DFT results

crystal; symmetry; case; theory; remark; volume per atom [Å³ per atom]; lab value
epsilon-Bi2O3; Pccn; -1% biaxial strain in the (100) plane; CHGNet 0.3.0 (machine-learned potential); doubtful: it relaxed to a cell whose proportions differ from the given one's by over 8%; 17.1; unstrained Bi2O3 (Pccn): volume = 17.62 Å³/atom (293 K, diffraction)
anhydrite (calcium sulfate); -; biaxially strained by +0.5% in the (100) plane; PET-OMAD-S (machine-learned potential); -; 12.7; unstrained CaSO4 (Cmcm): volume = 12.76 Å³/atom (diffraction)
Ta3VO10; Pm, no. 6; 6 GPa; DFT-LDA; -; 12.2; -
PbAl2TiO6; P4/mmm, no. 123; 10 GPa; SevenNet-l3i5 (machine-learned potential); -; 9.7; -
Li4BN2Cl; P4/mmm, no. 123; -; GGA-PBE; -; 18.9; -
SiZrO4; P-4m2, no. 115; -; MACE-MPA-0 (machine-learned potential); -; 10.6; SiZrO4 (I41/amd): volume = 10.94 Å³/atom (diffraction)
Zn5S3SeTe; Imm2, no. 44; biaxially strained by -1% in the (001) plane; GGA-PBEsol; -; 21.3; -
TaWZr2Si4; Pmmm, no. 47; 2.5 GPa; GGA-PBEsol; -; 15.8; -
Al2PbSnO6; P4/mmm, no. 123; -; SevenNet-l3i5 (machine-learned potential); -; 14.0; -
In3PAs2; Cmc2_1, no. 36; -; GGA-PBEsol; -; 27.2; -
C15b MgCu4Sn; -; -; PET-MAD-S 1.6 (machine-learned potential); -; 14.2; -
Li2TaNbO6; R3, no. 146; biaxially strained by +2.25% in the (10-10) plane; RPBE; -; 12.3; -
TiNbO4; I-4m2, no. 119; biaxially strained by +0.8% in the (001) plane; CHGNet 0.3.0 (machine-learned potential); -; 12.7; -
monoclinic tungsten(VI) oxide; P2_1/c, no. 14; biaxially strained by +1.2% in the (100) plane; GGA-PBEsol; -; 14.0; unstrained WO3 (P21/c): volume = 13.24 Å³/atom (diffraction)
In2GaN3; Cm, no. 8; uniaxial [001] strain of -2.4%; GGA-PBE; -; 14.4; -
Ca2Hg3Ge; R-3m, no. 166; -; PET-OMat-S (machine-learned potential); -; 25.3; -
TaPtSe4; P2/m; -; optB88-vdW; -; 23.6; -
Ga2Al3As5; I-4m2, no. 119; biaxially strained by +0.8% in the (001) plane; r2SCAN+D3(BJ); -; 22.7; -
InBPSb; R3m, no. 160; -; optB88-vdW; -; 22.8; -
V2Mn2O3F9; P1, no. 1; -; PBE+U; -; 13.6; -
CuIn2SnO6; P-6m2, no. 187; 10 GPa; r2SCAN meta-GGA; -; 11.9; -
Ga2AsP; P3m1, no. 156; -; GGA-PBEsol; -; 21.3; -
vacancy-ordered double perovskite rubidium hexachloroplatinate; -; -; GGA-PBEsol; -; 26.8; volume = 26.82 Å³/atom (diffraction)
InAlNSb; Cm, no. 8; biaxially strained by +2% in the (010) plane; DFT-LDA; -; 19.9; -
MnS; I-4m2; -0.75% biaxial strain in the (001) plane; PET-OMat-S (machine-learned potential); -; 22.5; unstrained MnS (F-43m): volume = 21.95 Å³/atom (diffraction)
CaMnSnO4; Imma, no. 74; uniaxial [100] strain of +2%; GGA-PBE; -; 14.2; -
Mo2Ni; Fm-3m, no. 225; -; MACE-MPA-0 (machine-learned potential); -; 15.7; -
platinum monogermanide; P6_3/mmc, no. 194; -; MACE-MPA-0 (machine-learned potential); -; 17.5; PtGe (Pnma): volume = 16.08 Å³/atom (diffraction)
Ga4SbAs3; P-43m, no. 215; -; SCAN; -; 24.3; -
Mg5Se4Te; I-4m2, no. 119; -; GGA-PBE; -; 28.3; -
hexagonal Fe3Sn; -; spin-restricted; GGA-PBE; -; 12.8; Fe3Sn (P63/mmc): volume = 13.98 Å³/atom (diffraction)
In3Ga2Sb5; R3m, no. 160; biaxially strained by -1.5% in the (0001) plane; MACE-MPA-0 (machine-learned potential); -; 32.9; -